Computed values

| crystal | space group | system | functional | remark | result | lab value |
|---|---|---|---|---|---|---|
| MnFe₂Co₃ | Cmmm | (100) surface, slab thickness = 8.3 Å | DFT-PBEsol | - | surface energy σ 2.84 J/m² | - |
| B₄P₂AsSb | Cm | (010) surface, slab thickness = 8.4 Å | DFT-r2SCAN | - | ionization potential 5.43 eV | - |
| Sr₂P₂O₇ | C2/m | - | DFT-HSE06 | - | theoretical bandgap 6.73 eV | - |
| MgHfPtPd | F4̄3m | - | DFT-r2SCAN | - | density of states within about 0.2 eV of the Fermi energy 0.492 states/eV per atom; mean Fermi speed 6.582 10⁵ m/s | - |
| PdNb2S6 | C2/m | neutral S vacancy (site 1 of 3), 27-atom cell, from the pure elements | DFT-HSE06 | doubtful: it includes the strain energy of another functional's geometry | defect formation energy 2.40 eV | - |
| Sc₄RhPd₂Ga | R3̄m | - | MACE-MPA-0 (machine-learned potential) | - | Voigt–Reuss–Hill shear modulus 38.86 GPa; Hill-averaged Young's modulus 102.7 GPa; elastic tensor component C11 153.3 GPa; elastic tensor component C12 74.18 GPa; elastic tensor component C13 61.19 GPa; elastic tensor component C33 164.1 GPa | - |
| Y3NbRu4 | P4/mmm | Ir substituting for Ru (8-fold site), 1 in 16 | r2SCAN+rVV10 | - | substitution energy -1.22 eV | - |
| CrPtPd₆ | P4/mmm | neutral Pt-on-Pd antisite defect (Pt_Pd) (site 1 of 2), 32-atom host supercell | DFT-r2SCAN | - | density of states within about 0.4 eV of the Fermi energy 1.238 states/eV per atom; near-EF spin polarization 39.70 %; highest spin moment of any atom 3.431 Bohr magnetons | - |
| MgRhCu₂ | P4/mmm | neutral H at an interstitial site (Hᵢ), 32-atom cell, chemical potentials of the pure elements | DFT-PBEsol | - | defect formation energy -0.54 eV | - |
| TaCo₄Al₃ | I4/mmm | (100) surface, slab thickness = 10.2 Å | DFT-PBEsol | - | surface energy σ 2.26 J/m² | - |
| ordered In₀.₃₇₅Al₀.₆₂₅P | R3m | Sb on the P site (Sb_P) (site 1 of 8), on 1 of 24 sublattice sites | PET-MAD-S 1.6 (machine-learned potential) | - | substitution energy 1.29 eV | - |
| Ga₂Al₅As₇ | R3m | neutral Al vacancy (V_Al) (site 4 of 5), 42-atom host supercell | DFT-r2SCAN | - | avg. 1NN radial relaxation around the defect (+ outward, − inward) -0.149 Å; maximum atomic displacement in the host lattice 0.162 Å | - |
| chalcopyrite CdSiP₂ | - | W on the Cd site (W_Cd), on 1 of 8 sublattice sites | RS-DDH | - | theoretical highest occupied to lowest unoccupied eigenvalue gap 0.812 eV | - |
| Al₂SiTe | I4̄2d | (110) surface, slab thickness = 18.9 Å | HISS | - | theoretical lowest direct bandgap 1.613 eV | - |
| Ta₂Mo | P3̄m1 | W on the Ta site (W_Ta) (next to 6 Mo and 2 Ta), on 1 of 24 sublattice sites | r2SCAN+SOC | - | density of states within about 0.4 eV of the Fermi energy 0.914 states/eV per atom | - |
| Mg₂HfZrNi₄ | Cmmm | - | DFT-r2SCAN | - | density 7.719 g/cm^3; mean nearest-neighbour (NN) spacing 2.674 Å; average nearest-neighbor distance around Zr (CN = 14) 2.866 Å; average nearest-neighbor distance around Hf (CN = 14) 2.857 Å | - |
| SrNi2Si2 | I4/mmm | - | r2SCAN+rVV10 | - | density of states within about 0.4 eV of the Fermi energy 0.579 states/eV per atom | - |
| CrMn₂Pt | P4/mmm | Cu on the Mn site (Cu_Mn), 25% Cu doping | DFT (LDA) | doubtful | density of states within about 0.4 eV of the Fermi energy 0.841 states/eV per atom; near-EF spin polarization -39.69 %; net spin magnetization integrated over the cell 2.537 Bohr magnetons; highest spin moment of any atom 2.478 Bohr magnetons | - |
| Al₂InAs₃ | Cmc2₁ | - | DFT-PBEsol | - | V/N 24.4 Å³/atom | - |
| Hf₂Sn | I4/mcm | Ge on the Sn site (Ge_Sn), on 1 of 8 sublattice sites | DFT-r2SCAN | - | substitution energy -1.05 eV | - |
| Ti₆Ir₇Al₁₆ | Fm3̄m | neutral Ti vacancy (V_Ti), 29-atom cell, chemical potentials of the pure elements | MACE-MPA-0 (machine-learned potential) | - | defect formation energy 2.15 eV | - |
| Sn₅O₆ | P2₁/c | F on the O site (F_O) (site 2 of 3), on 1 of 24 sublattice sites | SevenNet-0 (machine-learned potential) | doubtful: it includes the strain energy of another functional's geometry | substitution energy -0.18 eV | - |
| MgSnZn2O4 | Pmm2 | - | r2SCAN+D3(BJ) | doubtful: a label or description may not fit the structure that was computed | cell parameter a 3.385 Å; b-axis lattice constant 7.031 Å; lattice parameter c 4.585 Å | - |
| PdSe₆Br₂ | P1̄ | neutral Se vacancy (V_Se) (site 3 of 3), 27-atom cell, chemical potentials of the pure elements | rVV10 | - | defect formation energy 0.68 eV | - |
| ZrTi₅C₆ | C2/m | (010) surface, slab thickness = 9.3 Å | HISS | doubtful: it includes the strain energy of another functional's geometry | surface energy σ 4.16 J/m² | - |
| MoSi2 | Pnma | As substituting for Si (10-fold site), 1 in 16 | optB86b-vdW | - | density of states within about 0.4 eV of the Fermi energy 0.135 states/eV per atom | - |
| Li2BF5 | Fddd | Zn substituting for B, 1 in 4 | DFT-r2SCAN | - | cell parameter a 7.579 Å; b-axis lattice constant 7.542 Å; lattice parameter c 11.83 Å; average distance from the impurity site to the 4 nearest atoms 1.835 Å; per-atom volume change ΔV/V0 8.131 % | - |
| Mg₅Sc₃ | I4/mmm | (100) surface, slab thickness = 12.6 Å | DFT-r2SCAN | - | surface energy σ 1.08 J/m² | - |
| GaAl2As3 | Pmn21 | (010) surface, 12.1 Å film | DFT-HSE06 | - | surface energy σ 0.80 J/m² | - |
| SnO₂ | Fd3̄m | - | MACE-MPA-0 (machine-learned potential) | - | V/N 15.4 Å³/atom | SnO2 (P42/mnm): volume = 11.92 Å³/atom (diffraction) |
| Ag2Se | Pnma | (100) surface, 10.5 Å film | DFT-HSE06 | doubtful: the cells may differ in a second way, such as a distortion that only some of them made, so their differences needn't come from the stated change | theoretical bandgap 1.20 eV | bulk Ag2Se (P212121): band gap = 0.2 eV (polycrystal) |
| Cu₂Co₂Cl₆IBr | P1 | - | DFT (LDA) | - | net spin moment 0.66 μB per atom | - |